Calculated properties

Measurements on unstrained CaIrO3 (post-perovskite, Cmcm) find a band gap of 0.34 eV (resistivity). calcium iridate (CaIrO$_{3}$) (P6$_{3}$22) (+1% (0001) biaxial strain) was studied in r2SCAN, where its calculated band gap equals 0.0 eV.
cubic calcium metasilicate perovskite (Pm$\bar{3}$m) (-1.5% (001) biaxial strain) was studied in r2SCANh, where its calculated band gap equals 6.1 eV.
Within PBEsol+U, SnCuBaF$_{6}$ (C2) is found to have a calculated band gap of 1.6 eV.
CrPt4RhP (P4/mmm) was studied in BEEF-vdW, where its calculated band gap equals 0.0 eV.
Within GW (G0W0@r2SCAN), CsKO2 (C2/c) is found to have a calculated band gap of 3.9 eV.
Within r2SCAN, WZr$_{4}$ (I4/m) (keeping the Ta$_{4}$W lattice) is found to have a calculated band gap of 0.0 eV.
Within ωB97X, ZnNiC$_{4}$N$_{4}$ (P4$_{2}$/mcm) is found to have a calculated band gap of 10.4 eV.
Within PBEsol, ZrPd2Si3 (I4/mmm) (on the lattice of ZrNi2Si3) is found to have a calculated band gap of 0.0 eV.